Computed values

compound; symmetry; system; method; remark; result; lab value
PbMgSn3Se2Te3; Amm2; +1% biaxial strain in the (001) plane; GGA-PBEsol; -; avg. in-plane stress (+ = tension) 1.293 GPa; -
ordered In0.5Ga0.5N; R3m; -; r2SCAN meta-GGA; -; atomic volume 14 A^3/atom; -
sulfur; Pnnm; -; HSE06+D3(BJ); -; calculated minimum vertical band gap 3.365 eV; -
AsNaTl; C2/m; -; r2SCAN meta-GGA; -; atomic volume 26 A^3/atom; -
Fe2Pt2Rh3; C2/m; -; r2SCAN meta-GGA; not the ground state; mean bond length between the Fe site and its 12 nearest neighbours 2.701 angstrom; -
IrNiP; P4/nmm; -; TM; -; E_f -0.5 eV atom⁻¹; -
Sb4SSe5; C2/m; -3.6% biaxial strain in the (001) plane, other dimensions held; r2SCAN meta-GGA; -; "⟨dNN⟩ 2.650 angstrom; minimum first-shell coordination distance d_min of Se 2.580 angstrom; longest Se–X distance (X = first-shell neighbor) 3.301 angstrom"; -
Si2Ta2Ti; P4/mbm; -; WC; -; calculated E_gap 0.0 eV; -
CsKNa2P4Zn4; I4mm; -; GGA-PBEsol; -; E_f -0.4 eV atom⁻¹; -
IrMoTaV; F-43m; -; PET-OMat-S (machine-learned potential); without LO-TO splitting; highest phonon wavenumber at q = 0 (without LO–TO splitting) 218 cm-1; -
SmOF; P4/nmm; -; HSE06 hybrid DFT; -; maximum spin magnetic moment on a single atom 4.893 μB; -
Cl6CsMnY; P-31m; -; HSE06 hybrid DFT; -; atomic volume 33 A^3/atom; -
wurtzite ZnS; P63mc; +1.5% biaxial strain in the (11-20) plane; CHGNet 0.3.0 (machine-learned potential); -; "elastic strain energy 3.283 meV atom⁻¹; avg. in-plane stress (+ = tension) 1.746 GPa"; -
CdLi4N2; C2/m; ε_biax = -1.2% in the (0001) plane; PBE0-1/3; -; "optical absorption threshold at 10 per micron 4.054 eV; optical reflectance for 589 nm light 16.20 %; n(589 nm) 2.347; n(193 nm) 1.629; absorption index k at 193 nm 1.462"; -
Pt4Te; P-421c; -; r2SCAN meta-GGA; -; calculated E_gap 0.0 eV; -
Ca2O3Y; P-3m1; -; HSE06 hybrid DFT; -; atomic volume 14 A^3/atom; -
Ag2GeTe3; Cmc21; -; HSE06 hybrid DFT; -; calculated E_gap 0.6 eV; Ag2GeTe3 (phase not stated): band gap = 0.25 eV (thermal gap, transport)
ZnGa2SnN4; Pm; -; SOGGA11; without LO-TO splitting; highest phonon wavenumber at q = 0 (without LO–TO splitting) 691 cm-1; -
FeLi4P2; Immm; -; MACE-MPA-0 (machine-learned potential); -; E_f -0.2 eV atom⁻¹; -
Be2PbSn2Te5; I4mm; -; evGW0@r2SCAN; doubtful: the gap is so narrow that the bands may be crossed or inverted; calculated minimum vertical band gap 0.328 eV; -
Ca2MgNi4Ga3; P-4m2; -; r2SCAN meta-GGA; -; average DOS within approximately ±0.2 eV of the Fermi level 0.626 states/eV per atom; -
AgF6FeSr; P-31c; -; PBE+U; -; "lattice parameter a 5.814 angstrom; unit cell dimension c 10.06 angstrom"; -
GeInMn2; P4/mmm; -; PBEsol+DMFT; -; calculated E_gap 0.0 eV; -
Al3As7Ga4; R3; P = 6 GPa; B3LYP; doubtful: the result may owe much to the strain of another method's geometry; calculated minimum vertical band gap 2.877 eV; -
ZrHfCu; P4/nmm; -; EV93; -; average DOS within approximately ±0.2 eV of the Fermi level 0.574 states/eV per atom; -
In5Ti3; Pmmm; -; AM05; doubtful: it includes the strain energy of another functional's geometry; E_f -0.2 eV atom⁻¹; -
AlGaSSeTe; Pc; -; r2SCAN meta-GGA; -; hole effective mass (harmonic mean over directions) 0.578 m_e; -
C9Fe3O9Te2; P-1; at 1.5 GPa; rVV10; doubtful; electron effective mass 3.68 m_e; -
AuGaSe2; Ibam; -; HSE06+D3; -; electron effective mass 0.18 m_e; -
CuY; Cmcm; -; GGA-PBEsol; -; E_f -0.2 eV atom⁻¹; CuY (Pm-3m): formation enthalpy = -39 kJ/mol
Hf2ZrMo3N6; P-62m; -; DFT-LDA; -; average DOS within approximately ±0.4 eV of the Fermi level 0.303 states/eV per atom; -
Ag2MgSe4Sn; I-42m; ε_biax = +0.75% in the (110) plane; TPSSh; -; calculated minimum vertical band gap 0.851 eV; -